Formula & Symmetry & Case & Method & Remark & Formation energy from the elements [eV/atom] & experimental value \\
\hline
Au$_{2}$LuLaO$_{6}$ & #155 & - & DFT-PBEsol & - & -1.63 & - \\
Cd$_5$BeSe$_4$Te$_2$ & P3m1, no. 156 & - & SOGGA & - & -0.39 & - \\
ZrNiGe$_4$ & P4/mmm, no. 123 & - & OFR2 & doubtful: it includes the strain energy of another functional's geometry & -0.25 & - \\
YZnPS & R-3m, no. 166 & - & DFT (LDA) & doubtful: it includes the strain energy of another functional's geometry & -1.24 & - \\
Nb$_3$Pt$_3$Ge$_2$Si & P-62m, no. 189 & - & rVV10 & doubtful: it includes the strain energy of another functional's geometry & -0.42 & - \\
Ti$_2$RuNi$_2$Al$_5$ & P4/mmm, no. 123 & - & PET-OMat-S (machine-learned potential) & - & -0.56 & - \\
HfAl2F8 & C2/m & - & PET-MAD-S 1.6 (machine-learned potential) & - & -3.56 & - \\
LuSc5Se4O4 & P-1 & - & DFT-PBEsol & - & -2.41 & - \\
Ta$_2$InSe$_2$S$_2$ & Cm, no. 8 & - & DFT-PBEsol & - & -0.91 & - \\
TiNbS & P4/nmm & - & RPA@r²SCAN & - & -1.03 & - \\
Zn$_2$La & Fd-3m, no. 227 & - & PET-OMat-S (machine-learned potential) & - & -0.33 & Zn2La (Imma): formation enthalpy = -101 kJ/mol (give or take 0.061, at 298 K, by solution calorimetry in tin) \\
MgTaCo$_6$ & P4/mmm, no. 123 & - & DFT-PBEsol & - & 0.00 & - \\
OsCuO$_3$ & R-3, no. 148 & - & DFT-PBEsol & - & -0.73 & - \\
GeSi$_6$C & Amm2, no. 38 & - & SCAN & doubtful: it includes the strain energy of another functional's geometry & 0.24 & - \\
SrTa$_2$Sb$_2$O$_{11}$ & Cm, no. 8 & - & DFT-r2SCAN & - & -2.37 & - \\
Ga$_3$Al$_5$P$_7$As & R3m, no. 160 & - & DFT-HSE06 & - & -0.63 & - \\
Pb3SnSeSTe2 & Pm & Pm order with 20% unlike pairs & DFT-PBEsol & - & -0.41 & - \\
Ti$_2$WB$_2$ & P4/mbm, no. 127 & - & DFT-HSE06 & - & -0.71 & - \\
PdAuAl2 & Fm-3m & - & DFT-HSE06 & doubtful: it includes the strain energy of another functional's geometry & -0.68 & - \\
PdIn$_2$ & Fm-3m, no. 225 & - & DFT-HSE06 & - & -0.54 & - \\
Au$_3$PdIn$_2$ & P3m1, no. 156 & - & DFT-HSE06 & doubtful: it includes the strain energy of another functional's geometry & -0.16 & - \\
Nb2Fe3Pt3 & Pmmm & - & DFT-r2SCAN & - & -0.35 & - \\
CdHg$_3$S$_4$ & P-43m, no. 215 & - & MACE-MPA-0 (machine-learned potential) & - & -0.26 & - \\
BaInSn$_4$ & Immm, no. 71 & - & SCAN+rVV10 & - & -0.38 & - \\